{"formula": "zinc-blende ZnS", "sg": "F-43m", "case": "Pb substituting for Zn, 1 in 16", "xc": "DD-RSH-CAM", "calculated largest gap near EF [eV]": 2.935, "calculated energy gap between occupied and unoccupied states [eV]": 2.935, "measured": "undoped ZnS (sphalerite, F-43m): band gap 3.54 eV (298 K)"}
{"formula": "SnSi11", "sg": "C222, no. 21", "xc": "DFT-HSE06", "calculated largest gap near EF [eV]": 1.026, "calculated energy gap between occupied and unoccupied states [eV]": 1.026}
{"formula": "ordered Ga0.25Al0.75As", "sg": "I-42m, no. 121", "case": "neutral aluminum vacancy (VAl) (site 2 of 2), 32 atoms per supercell", "xc": "AM05", "remark": "doubtful", "calculated largest gap near EF [eV]": 1.118, "measured": "undoped Ga0.25Al0.75As (alloy, F-43m): band gap 2.0 eV (300 K, indirect, Schottky barrier photoresponse)"}
{"formula": "wurtzite CdS", "sg": "P63mc", "xc": "DSH", "calculated largest gap near EF [eV]": 2.783, "calculated energy gap between occupied and unoccupied states [eV]": 2.783, "measured": "band gap 2.4 eV (295 K)"}
{"formula": "Y4Zr3O12", "sg": "P-1, no. 2", "case": "hafnium incorporated on the zirconium sublattice (HfZr) (site 2 of 2), 1 out of 6", "xc": "DFT-r2SCAN", "calculated largest gap near EF [eV]": 4.743, "calculated energy gap between occupied and unoccupied states [eV]": 4.743}
{"formula": "Sr2LaSbO6", "sg": "P21/c, no. 14", "xc": "DSH", "calculated largest gap near EF [eV]": 7.032, "calculated energy gap between occupied and unoccupied states [eV]": 7.032}
{"formula": "Cd7HgS4Se4", "sg": "P1, no. 1", "case": "neutral cadmium vacancy (VCd) (site 2 of 7), 32 atoms per supercell", "xc": "AK13", "calculated largest gap near EF [eV]": 2.064, "calculated energy gap between occupied and unoccupied states [eV]": 0.000}
{"formula": "Li3H3N2", "sg": "Pm, no. 6", "xc": "r²SCANh", "calculated largest gap near EF [eV]": 3.201, "calculated energy gap between occupied and unoccupied states [eV]": 3.201}
{"formula": "CoCNO2H5Cl2", "sg": "C2/c", "case": "neutral Cl vacancy, 48-atom cell", "xc": "DFT-r2SCAN", "calculated largest gap near EF [eV]": 0.695, "calculated energy gap between occupied and unoccupied states [eV]": 0.118}
{"formula": "beta-K2SO4-type dibarium silicate", "case": "antimony incorporated on the silicon sublattice (SbSi), 1 out of 4", "xc": "MS-PBEl", "calculated largest gap near EF [eV]": 1.851, "calculated energy gap between occupied and unoccupied states [eV]": 0.907}
{"formula": "rock-salt magnesium monoxide", "case": "germanium incorporated on the magnesium sublattice (GeMg), 1 out of 27", "xc": "optPBE-vdW", "calculated largest gap near EF [eV]": 2.846, "calculated energy gap between occupied and unoccupied states [eV]": 2.846, "measured": "undoped MgO (Fm-3m): band gap 7.7 eV (approximate)"}
{"formula": "weberite Na2NiFeF7", "case": "gallium incorporated on the nickel sublattice (GaNi), 1 out of 4", "xc": "HSEsol", "remark": "not the ground state", "calculated largest gap near EF [eV]": 3.002, "calculated energy gap between occupied and unoccupied states [eV]": 0.000, "total spin magnetic moment of the cell [μ_B]": 25, "largest single-site spin moment (m_max) [μ_B]": 4.121}
{"formula": "MgZn5SeTe5", "sg": "P1, no. 1", "case": "mercury incorporated on the zinc sublattice (HgZn) (site 1 of 5), 1 out of 10", "xc": "DFT-HSE06", "calculated largest gap near EF [eV]": 1.919, "calculated energy gap between occupied and unoccupied states [eV]": 1.919}
{"formula": "CaLa2RuO6", "sg": "P21/c, no. 14", "case": "neutral antisite calcium on the ruthenium sublattice (CaRu), 40 atoms per supercell", "xc": "DFT-PBEsol", "calculated largest gap near EF [eV]": 1.701, "calculated energy gap between occupied and unoccupied states [eV]": 0.000}
{"formula": "brownmillerite-type C2A", "xc": "HSE03", "calculated largest gap near EF [eV]": 5.092, "calculated energy gap between occupied and unoccupied states [eV]": 5.092}
{"formula": "Nb2Ir2GaBi", "sg": "Fdd2, no. 43", "case": "osmium incorporated on the iridium sublattice (OsIr), 1 out of 8", "xc": "r²SCAN+rVV10", "calculated largest gap near EF [eV]": 0.528, "calculated energy gap between occupied and unoccupied states [eV]": 0.000}
{"formula": "ZrVO4F", "sg": "C2/m, no. 12", "case": "niobium incorporated on the vanadium sublattice (Nb(V)), 1 out of 4", "xc": "r²SCAN0", "calculated largest gap near EF [eV]": 5.500, "calculated energy gap between occupied and unoccupied states [eV]": 5.500}
{"formula": "Ga7P3As3Sb", "sg": "Imm2, no. 44", "case": "silicon incorporated on the arsenic sublattice (SiAs) (site 2 of 3), 1 out of 6", "xc": "DFT-PBEsol", "calculated largest gap near EF [eV]": 0.462, "calculated energy gap between occupied and unoccupied states [eV]": 0.000}
{"formula": "Ga5Al2P7", "sg": "R3m, no. 160", "case": "neutral phosphorus vacancy (VP) (site 3 of 7), 42 atoms per supercell", "xc": "r²SCAN+D3(BJ)-ATM", "remark": "doubtful", "calculated largest gap near EF [eV]": 0.665}
{"formula": "Bi2Al4O9", "sg": "Pbam, no. 55", "xc": "B3LYP", "calculated largest gap near EF [eV]": 4.627, "calculated energy gap between occupied and unoccupied states [eV]": 4.627}
{"formula": "InAlP2", "sg": "Aem2", "case": "neutral Al interstitial, 32-atom cell", "xc": "DFT-HSE06", "calculated largest gap near EF [eV]": 0.952, "calculated energy gap between occupied and unoccupied states [eV]": 0.000, "measured": "In0.5Al0.5P (zincblende random alloy, F-43m): smallest direct gap 2.6 eV (film, low-temperature optical absorption)"}
{"formula": "Na4Ca2Ge2ICl11", "sg": "P1, no. 1", "case": "intermediate pair", "xc": "DFT-HSE06", "calculated largest gap near EF [eV]": 4.626, "calculated energy gap between occupied and unoccupied states [eV]": 4.626, "energy change ΔE on forming the pair from isolated defects [eV]": -0.034}
{"formula": "SbS2", "sg": "C2/m", "case": "Te substituting for S (site 1 of 4), 4.17% Te", "xc": "SCAN0", "calculated largest gap near EF [eV]": 2.418, "calculated energy gap between occupied and unoccupied states [eV]": 2.418}
{"formula": "GeBiTe3", "sg": "P-31m, no. 162", "case": "phosphorus incorporated on the tellurium sublattice (PTe), 1 out of 18", "xc": "N12", "calculated largest gap near EF [eV]": 0.362, "calculated energy gap between occupied and unoccupied states [eV]": 0.000}